Q: What does GGA-PBEsol give for Pb2ZrTiSe6 (Cm)?
A: The mean distance between the titanium site and the 4 closest atoms is 2.461 angstrom.

Q: What does GGA-PBE give for GaAlPSb (No. 25) (in the GaAlAsSb lattice)?
A: The mean NN distance is 2.545 angstrom and the mean distance between the phosphorus site and the 4 closest atoms is 2.504 angstrom.

Task: estimate the PET-OMat-S+D3(BJ) (machine-learned potential) result for In2SeS (P63mc).
Answer: atomic volume 28 Å³ per atom

Task: estimate the GGA-PBEsol result for CoNi₃Ge₂Si₂ (No. 6) (biaxial ε_∥ = +4.5%, (001) plane).
Answer: atomic volume 13 Å³ per atom

Task: estimate the PBE+D3(BJ) result for As₂Pd (No. 139).
Answer: atomic volume 17 Å³ per atom
Experimentally, As2Pd (Pa-3) has a volume of 17.87 Å³/atom (diffraction).

Task: estimate the MACE-MPA-0 (machine-learned potential) result for TaN (P63/mmc).
Answer: atomic volume 11 Å³ per atom
Experimentally, it has a volume of 9.89 Å³/atom (diffraction).

Q: What does SevenNet-0 (machine-learned potential) give for InGaO₃ (No. 194)?
A: The lowest Γ-point phonon frequency excluding acoustic modes (imaginary reported as negative) is 78.07 cm-1.

Q: What does GGA-PBEsol give for Sn₃Si₅ (No. 215)?
A: The E_form is 0.1 eV per atom.

Task: estimate the PET-OMAD-S (machine-learned potential) result for B2 AlPd (Pm-3m) (-1.6% uniaxial strain along [110]) (remark: without LO-TO splitting).
Answer: highest phonon wavenumber at q = 0 (without LO–TO splitting) 247 cm-1

Q: What does GGA-PBE give for Ba3In2O6 (I4/mmm) (-2.4% uniaxial strain along [001])?
A: The strain energy per atom is 3.917 meV atom⁻¹ and the uniaxial normal stress (compression negative) is -2.894 GPa.

Task: estimate the r²SCAN result for SnSi₃S₈ (No. 5).
Answer: m_e* 0.65 m₀

Q: What does PET-OMat-S (machine-learned potential) give for Ag2PbGeSe4 (I-4)?
A: The E_form is -0.2 eV per atom.

Task: estimate the GGA-PBE result for GeSiO₄ (No. 109).
Answer: theoretical minimum direct band gap 3.182 eV

Q: What does GGA-PBE give for Ga₄Se₃Te₃ (No. 5) (in the Sc₄Se₃Te₃ lattice)?
A: The DOS near E_F (about ±0.2 eV) is 0.368 states/eV per atom.

Task: estimate the RPBE result for TiPd₂Zn (No. 123) (biaxial ε_∥ = +1%, (001) plane).
Answer: atomic volume 16 Å³ per atom

Q: What does MACE-MPA-0 (machine-learned potential) give for AsTaO₄ (No. 65)?
A: The atomic volume is 13 Å³ per atom.

Q: What does HSE06@PBE give for HfSiO4 (Fmmm)?
A: The theoretical minimum direct band gap is 5.939 eV.

Q: What does GGA-PBE give for Ag3CdNiSe4 (P-43m)?
A: The DOS near E_F (about ±0.2 eV) is 0.706 states/eV per atom, the spin polarization near the Fermi level is 6.51 % and the maximum spin magnetic moment on a single atom is 0.670 Bohr magnetons.

Q: What does GGA-PBE give for a free-standing 2D crystal of HfPtS₄?
A: The theoretical VBM–CBM gap is 0.8 eV.

Task: estimate the vdW-DF result for spinel LiV₂O₄ (Fd-3m symmetry before optimization).
Answer: E_form -2.6 eV per atom

Q: What does DFT-LDA give for WSe2 (Pa-3)?
A: The theoretical VBM–CBM gap is 0.0 eV.
When WSe2 (phase not stated) is measured, the band gap is 1.2 eV (indirect, bulk, p-type).

Task: estimate the PET-OMat-S (machine-learned potential) result for KTlTeH₆ (No. 131) (3 GPa).
Answer: atomic volume 15 Å³ per atom

Task: estimate the GGA-PBEsol result for rutile HfO₂.
Answer: lowest Γ-point phonon frequency excluding acoustic modes (imaginary reported as negative) 96.41 cm-1

Task: estimate the GGA-PBEsol result for Mg₅ZnO₆ (No. 65) (7.5 GPa).
Answer: m_e* 0.34 m₀

Q: What does r²SCAN give for Ni₄AgZn₅ (No. 123) (uniaxially strained by +1.5% along [110])?
A: The atomic volume is 12 Å³ per atom.

Task: estimate the GGA-PBEsol result for Au₂ZnSnSe₄ (No. 39).
Answer: E_form -0.2 eV per atom

Q: What does DFT-LDA give for GaCdInO₄ (No. 160)?
A: The atomic volume is 12 Å³ per atom.

Task: estimate the AM05 result for 2H-Ge (shear strain of +3.6% between the [11-20] and [0001] directions).
Answer: strain energy per atom 3.522 meV atom⁻¹ and shear component of the stress tensor 1.317 GPa

Task: estimate the WC result for TlFeO₃ (No. 167).
Answer: net magnetization 0.6 μB/atom

Q: What does GGA-PBE give for ThCr2Si2-type LaCo₂P₂ (ferromagnetic)?
A: The DOS near E_F (about ±0.4 eV) is 0.709 states/eV per atom, the spin polarization near the Fermi level is 18.92 % and the maximum spin magnetic moment on a single atom is 0.551 Bohr magnetons.
As measured, LaCo2P2 (tetragonal ThCr2Si2-type, I4/mmm) has an ordered moment of 0.44 μB (for Co, neutron powder diffraction).

Task: estimate the GGA-PBE result for SnSiGe₂ (No. 160) (remark: doubtful).
Answer: DOS near E_F (about ±0.2 eV) 0.046 states/eV per atom

Q: What does PET-OMat-S (machine-learned potential) give for CoNiSi₂ (No. 4)?
A: The atomic volume is 11 Å³ per atom.